formula & symmetry & case & theory & remark & highest-frequency Γ mode without LO–TO splitting [cm-1] & expt. \\
\hline
aluminum niobate & P2/c, #13 & - & PET-OMAD-S (machine-learned potential) & without LO-TO splitting & 821 & - \\
In3AlP3As & Cm & - & PBEsol & without LO-TO splitting & 409 & - \\
Al$_{4}$AsS$_{3}$ & I4/mmm, #139 & +3.6% [001] uniaxial strain, lateral dimensions fixed & HSEsol & without LO-TO splitting & 299 & - \\
AlGaCu$_{2}$S$_{3}$Se & P1, #1 & - & r2SCAN & without LO-TO splitting & 432 & - \\
SnHgLi$_{2}$SSe$_{3}$ & Cm, #8 & - & PET-OMAD-S (machine-learned potential) & without LO-TO splitting & 385 & - \\
PtRhMoW & Pmmm, #47 & - & PET-OMAD-S (machine-learned potential) & without LO-TO splitting & 204 & - \\
Al2Ga2PAs3 & Pmm2 & - & HSE06 & without LO-TO splitting & 426 & - \\
InAl$_{3}$S$_{6}$ & R3, #146 & same cell size and shape as Sc$_{3}$InS$_{6}$ & PBEsol & without LO-TO splitting & 317 & - \\
Co2B & I4/mcm & +1.6% biaxial strain in the (001) plane, other dimensions held & HSE06 & without LO-TO splitting & 683 & - \\
Ta$_{2}$AlLaO$_{8}$ & Cmmm, #65 & - & PBEsol & without LO-TO splitting & 808 & - \\
Ti$_{2}$LiIO$_{6}$ & R3, #146 & - & r2SCAN & without LO-TO splitting & 748 & - \\
tantalum pentoxide & Pmmn, #59 & - & PET-MAD-S 1.6+D3(BJ) (machine-learned potential) & without LO-TO splitting & 969 & - \\
AlInN$_{2}$ & R3m, #160 & (10-10)-plane biaxial strain: +1.6% & PBEsol & without LO-TO splitting & 689 & - \\
Tl3In2Cl2Br3 & Cm & - & PBEsol & without LO-TO splitting & 127 & - \\
CdSiN$_{2}$ & I-42d, #122 & under an applied pressure of 15 GPa & r2SCAN & without LO-TO splitting & 991 & - \\
BaAu2 & P6/mmm & - & HSE06 & without LO-TO splitting & 103 & - \\
Cu$_{2}$PdFe & P4mm, #99 & -2% strain applied along the [100] axis & MACE-MPA-0 (machine-learned potential) & without LO-TO splitting & 230 & - \\
delta′-niobium nitride & P6$_{3}$/mmc, #194 & +1.6% [0001] uniaxial strain, lateral dimensions fixed & SevenNet-l3i5 (machine-learned potential) & without LO-TO splitting & 642 & - \\
PbMoY & P4/nmm, #129 & same cell size and shape as YMoGe & SevenNet-l3i5 (machine-learned potential) & without LO-TO splitting & 218 & - \\
zincblende boron phosphide & F-43m, #216 & +3% shear deformation between [001] and [110] & r2SCAN & without LO-TO splitting & 838 & unstrained BP (zinc blende, F-43m): highest zone-centre phonon = 794 cm⁻¹ (300 K, Raman scattering) \\
Zn$_{3}$Hg$_{2}$MgTe$_{6}$ & P3m1, #156 & - & PET-OMAD-S+D3(BJ) (machine-learned potential) & without LO-TO splitting & 286 & - \\
dihafnium silicide & I4/mcm, #140 & - & PET-OMAD-S (machine-learned potential) & without LO-TO splitting & 330 & - \\
trimanganese silicide & Pm-3n, #223 & same cell size and shape as Mo$_{3}$Si & HSE06 & doubtful; without LO-TO splitting & 415 & - \\
Zr2RuRh & Fm-3m & - & SG4 & without LO-TO splitting & 209 & - \\
lithium indium telluride & P-3m1, #164 & +1.5% [11-20] uniaxial strain, lateral dimensions fixed & HSE06 & without LO-TO splitting & 237 & - \\
In2Ga2AsSbP2 & Pm & at 1 GPa & PET-OMAD-S (machine-learned potential) & without LO-TO splitting & 356 & - \\
PbSr$_{3}$Te$_{4}$ & Pmmm, #47 & - & PBEsol & without LO-TO splitting & 134 & - \\
C49-titanium disilicide & - & - & LDA & without LO-TO splitting & 472 & - \\
Ni5AuSn2 & Amm2 & - & PBEsol & without LO-TO splitting & 243 & - \\
Sn$_{2}$ScLiO$_{6}$ & R3, #146 & -2.4% strain applied along the [0001] axis & HSE06 & without LO-TO splitting & 727 & - \\
K4HCl2Br & P2/m & - & r2SCAN & without LO-TO splitting & 470 & - \\
MgB$_{2}$SiO$_{6}$ & R-3, #148 & - & PBEsol & without LO-TO splitting & 1246 & - \\